Simulation summary

r²SCAN gives Zr2Co (I4/mcm) a spin magnetic moment μS on the zirconium atom of 0.02 μ_B and a spin magnetic moment μS on the cobalt atom of 0.54 μ_B. r2SCAN+D3 predicts that L12 AlZr3 has a spin magnetic moment μS on the zirconium atom of 0.00 μ_B. rev-vdW-DF2 predicts that Au2Zr (I4/mmm) has a spin magnetic moment μS on the zirconium atom of 0.00 μ_B. PBE0 gives C15 Fe2Zr (Fd-3m) a spin magnetic moment μS on the zirconium atom of 0.98 μ_B and a spin magnetic moment μS on the iron atom of 3.00 μ_B. Experiment gives Fe2Zr (Fd-3m) an ordered moment of 0.32 μB (for Zr, opposite to the moments of iron, at 4.2 K, by polarised neutron diffraction, on a single crystal) and an ordered moment of 2.11 μB (single crystal, for Fe, 4.2 K, polarized and unpolarized neutron diffraction). GGA-PBEsol gives C15 ZrZn2 (Fd-3m) a spin magnetic moment μS on the zirconium atom of 0.48 μ_B. BLYP predicts that B2 zirconium cobalt has a spin magnetic moment μS on the zirconium atom of 0.05 μ_B and a spin magnetic moment μS on the cobalt atom of 1.06 μ_B.